scandium gallium arsenide (Sc3GaAs4) (P3m1, No. 156) was studied in DFT (PBE) (remark: doubtful: the gap is so narrow that the bands may be crossed or inverted), where its calculated minimum direct band gap equals 0.151 eV.
silver vanadium oxide (AgVO3) (Fd-3m, No. 227) was studied in r2SCAN meta-GGA, where its calculated minimum direct band gap equals 1.289 eV.
Within HSE06 hybrid DFT, tin zirconium sulfide (SnZrS4) (P-3m1, No. 164) is found to have a calculated minimum direct band gap of 2.449 eV.
Within RPBE, AgHF2 (R-3m) (on the lattice of NaHF2) is found to have a calculated minimum direct band gap of 1.814 eV.
Within PBE0@PBE, CdZnMo2O8 (P2) is found to have a calculated minimum direct band gap of 4.760 eV.
In experiments on AlN (F-43m), the smallest direct gap is 5.93 eV (film, spectroscopic ellipsometry). Within rSCAN, rock-salt AlN is found to have a calculated minimum direct band gap of 6.483 eV.
Within DFT (PBE), a 2D sheet of tin oxide (SnO) is found to have a calculated minimum direct band gap of 3.038 eV.
copper indium aluminum oxide (Cu3In2AlO6) (C2/m, No. 12) (at 3 GPa) was studied in DFT (PBE), where its calculated minimum direct band gap equals 1.231 eV.
InGa2P3 (Imm2) (at 8 GPa) was studied in HSE06@PBE, where its calculated minimum direct band gap equals 2.351 eV.
Within TPSS, ScTaO4 (Pc) (at 6 GPa) is found to have a calculated minimum direct band gap of 3.429 eV.
LaYO3 (P3m1) was studied in WC, where its calculated minimum direct band gap equals 4.338 eV.
ZrSi3O8 (P3, No. 143) was studied in DFT (PBE), where its calculated minimum direct band gap equals 5.094 eV.
Within GW (G₀W₀@PBE), La2S2Te (I4/mmm) is found to have a calculated minimum direct band gap of 1.918 eV.
beta-Ge3N4 (-1.5% uniaxial strain along [0001]) was studied in PBEsol0, where its calculated minimum direct band gap equals 4.249 eV.
ordered Zr0.5Hf0.5O2 (P-4m2, No. 115) (+2% biaxial strain in the (001) plane) was studied in DFT (PBE), where its calculated minimum direct band gap equals 4.002 eV.
Within HSE06@PBE, ordered Mg0.25Cd0.75O (P3m1, No. 156) (+1% uniaxial strain along [0001]) is found to have a calculated minimum direct band gap of 1.429 eV.
Within DFT (PBEsol), barium calcium titanium oxide (BaCaTi2O6) (P4/mmm, No. 123) (-1% uniaxial strain along [110]) is found to have a calculated minimum direct band gap of 2.044 eV.
lead hafnium titanium oxide (Pb3HfTi2O9) (P4/mmm, No. 123) was studied in HSE06 hybrid DFT, where its calculated minimum direct band gap equals 2.898 eV.
B1 KH was studied in HSE06@PBE, where its calculated minimum direct band gap equals 4.506 eV.
As measured, SiC (cubic, F-43m) has a smallest direct gap of 6.0 eV (300 K). Within GW (G₀W₀@PBE), SiC (P3m1) is found to have a calculated minimum direct band gap of 3.807 eV.
Within DFT (PBE), SnSiO4 (Pmmm) (at 5 GPa) is found to have a calculated minimum direct band gap of 1.682 eV.
Measurements on LiI (Fm-3m) find a band gap of 6.1 eV (NaCl structure). Within DFT-LDA, rock-salt LiI is found to have a calculated minimum direct band gap of 4.495 eV.
VTa3N4O4 (Cm, No. 8) (-1.5% uniaxial strain along [010]) was studied in r2SCAN meta-GGA, where its calculated minimum direct band gap equals 1.641 eV.
Within DFT-LDA, orthorhombic FeSe2 is found to have a calculated minimum direct band gap of 0.753 eV.
Sc2YAlN4 (Cm) (on the lattice of Sc2InAlN4) was studied in r2SCAN meta-GGA, where its calculated minimum direct band gap equals 1.661 eV.
When MgGeO3 (Pbca) is measured, the optical gap is 5.68 eV (polycrystal, 295 K, diffuse reflectance). clinopyroxene MgGeO3 (C2/c) was studied in DFT (PBE), where its calculated minimum direct band gap equals 2.643 eV.
Experimentally, Rb2SnCl6 (Fm-3m) has an optical gap of 4.42 eV (powder, diffuse reflectance). Within r²SCAN0, vacancy-ordered double perovskite Rb2SnCl6 (Fm-3m) is found to have a calculated minimum direct band gap of 4.840 eV.
cesium silver yttrium chloride (Cs2AgYCl6) (Fm-3m, No. 225) (-1% biaxial strain in the (001) plane) was studied in HSE06@PBE, where its calculated minimum direct band gap equals 5.829 eV.
sodium bismuth telluride (NaBiTe2) (I41/amd, No. 141) (+4.5% shear strain between [110] and [001]) was studied in DFT-LDA (remark: doubtful: the cells may differ in a second way, such as a distortion that only some of them made, so their differences needn't come from the stated change), where its calculated minimum direct band gap equals 0.400 eV.
Within PBE+D3(BJ), LaLuAl2O6 (Pmma) (-1.2% biaxial strain in the (010) plane) is found to have a calculated minimum direct band gap of 4.268 eV.
As measured, KBr (Fm-3m) at ambient pressure has a band gap of 7.6 eV. Within HSE06 hybrid DFT, rock-salt KBr (Fm-3m) (at 4 GPa) is found to have a calculated minimum direct band gap of 5.952 eV.
Within PBEsol+SOC, sodium magnesium arsenide (NaMgAs) (P4/nmm, No. 129) (-0.5% uniaxial strain along [100]) is found to have a calculated minimum direct band gap of 0.916 eV.